First-principles data

CHGNet 0.3.0 (machine-learned potential) predicts that OsBi6O12 (space group R-3, #148) has a volume of 16 Å³/atom.
PET-OMat-S (machine-learned potential) gives InAl5P3Sb3 (space group P3m1, #156) ((0001)-plane biaxial strain: +0.8%) a volume of 26 Å³/atom.
r²SCAN+D3(BJ) gives SnS2 (space group R-3m, #166) ((10-10)-plane biaxial strain: +1%) a volume of 23 Å³/atom.
PET-OMat-S (machine-learned potential) gives HgTe (space group P4_2/mnm, #136) a volume of 39 Å³/atom. In the lab, HgTe (F-43m) shows a volume of 33.50 Å³/atom (diffraction).
r2SCAN gives K2NiCl4 (space group I4/mmm, #139) a volume of 26 Å³/atom.
PBEsol gives Lu2RhCuGe4 (space group Amm2, #38) (uniaxially strained by -1% along [010]) a volume of 18 Å³/atom.
SevenNet-0+D3(BJ) (machine-learned potential) predicts that Sr2TeI2 (space group R-3m) has a volume of 41 Å³/atom.
CHGNet 0.3.0 (machine-learned potential) predicts that Ag2Sn2SiGeSe8 (space group C2, #5) ((010)-plane biaxial strain: -2%) (remark: doubtful: it relaxed to a cell whose proportions differ from the given one's by over 8%) has a volume of 28 Å³/atom.
MACE-MPA-0 (machine-learned potential) gives Ga4Fe4N (space group I4/mmm, #139) a volume of 12 Å³/atom.
r²SCAN+D3(BJ) gives C7H8S (space group P2_1, #4) (P = 2 GPa) a volume of 9 Å³/atom.
HSE06 predicts that Al9Tl3N2 (space group P-3m1, #164) has a volume of 18 Å³/atom.
OFR2 predicts that VMo2 (space group I4/mmm, #139) has a volume of 15 Å³/atom.
GFN1-xTB (tight binding) predicts that Ag5FCl4 (space group I4/mmm) (+1.2% biaxial strain in the (001) plane) has a volume of 22 Å³/atom.
rVV10 gives CCl3F3Si (space group C2/m, #12) (uniaxially strained by +0.8% along [100]) a volume of 20 Å³/atom. In experiments on unstrained CCl3F3Si (C2/m), the volume is 21.24 Å³/atom (diffraction).
PBEsol gives Sn3Si2 (space group R-3m) (-1% biaxial strain in the (0001) plane) a volume of 28 Å³/atom.
LDA predicts that ZrScP4 (space group P6/mmm, #191) has a volume of 16 Å³/atom.